Computed values

Pb7Bi3Te8 [P-3m1]
functional: r2SCAN meta-GGA
formation enthalpy: -0.37 eV per atom

Pt3 S8 Se6 Ta3 W1 [P312, #149]
functional: r2SCAN meta-GGA
formation enthalpy: -0.82 eV per atom

Al7 B1 C28 N8 Si28 [P3m1, #156], Sc substitutional on Si
functional: the study of a defect (r²SCAN, along one configuration coordinate)
RT width of the acceptor PL band: 0.46 eV
defect electron-phonon coupling strength (Huang-Rhys S): 5.1

ZnSn3O7 [P2/m]
functional: HSE06 hybrid DFT
calculated bandgap energy: 2.56 eV

La7 Mn7 O24 Ta1 [R3, #146]
functional: HSE06 hybrid DFT
formation enthalpy: -2.77 eV per atom

As1 S2 Si1 Zr2 [P$\bar{4}$m2, #115]
functional: r2SCAN meta-GGA
average volume per atom: 17.6 Å3/atom

MoReSi4 [P4/mmm]
functional: r2SCAN meta-GGA
mass density: 8.29 g/cm3
energy of cohesion: 5.61 eV per atom
electronic DOS g(E$_F$): 0.324 per eV per atom

Yb2Pa2O7 [Fd-3m]
functional: r2SCAN meta-GGA
remark: the magnetic order is undecided
largest site-resolved magnetic moment: 0.52 μ_B
magnetization: 0.15 T
magnitude of the spin polarization at the Fermi level: 100 %
energy of the lowest non-ferromagnetic order relative to the ferromagnetic state: 2 meV per magnetic atom

Ga1 Ni2 Si3 [Pn$\bar{3}$m, #224], H interstitial
functional: revTPSS
remark: in a cell of 12 atoms
binding energy (BE) of one additional H atom: -1.42 eV
V(host + one H atom) − V(host): 3.6 Å3

Y7Ga16Sb [Cm], (11-1) surface
functional: r2SCAN meta-GGA
E$_{surf}$: 0.95 J m-2

arsenopyrite-type RuSbTe
functional: r²SCAN+rVV10
mass density: 8.80 g/cm3
energy relative to the most stable decomposition products: 16 meV atom⁻¹
energy of cohesion: 4.37 eV per atom
measured: density = 8.87 g/cm³ (arsenopyrite type, 298 K, X-ray density)

SiC [Aem2]
functional: r2SCAN meta-GGA
m$_e$*: 0.38 m_e
measured: SiC (alpha, wurtzite, P63mc): electron mass = 0.6 m_e (300 K)

Al4SiC4 [Pnma], start: r²SCAN
functional: G0W0@r²SCAN
lowest direct E$_g$^QP (G0W0 from r2SCAN): 2.36 eV
E$_g$,dir − E$_g$ (G0W0 on r2SCAN): 0.03 eV
measured: Al4SiC4 (hexagonal wurtzite-type Al4SiC4, P63mc): smallest direct gap = 3.2 eV (phase modulated spectroscopic ellipsometry)

As1 Ga1 Ge1 O6 [C2, #5]
functional: r²SCAN+rVV10
average volume per atom: 14.3 Å3/atom

O3 Pb1 Zr1 [Pnma, #62]
functional: r2SCAN meta-GGA
rigidity modulus: 71 GPa
elastic modulus: 186 GPa

AgAu5 [R32], (11-23) surface
functional: r2SCAN meta-GGA
E$_{surf}$: 0.97 J m-2